Benchmark for C18H10F2N2O4 (P-1)

### Volume
| source | value | notes |
|---|---|---|
| rVV10 | 10 Å³/atom | calculated |
| r²SCAN+rVV10 | 9.771 Å³/atom | calculated |
| DFT (LDA) | 9.356 Å³/atom | calculated |
| HSE06+D3(BJ) | 10.08 Å³/atom | calculated |
| vdW-DF3-opt1 | 9.67 Å³/atom | calculated |
| r²SCAN+D3(BJ) | 9.877 Å³/atom | calculated |
| expt. | 10.92 Å³/atom | 293 K, diffraction |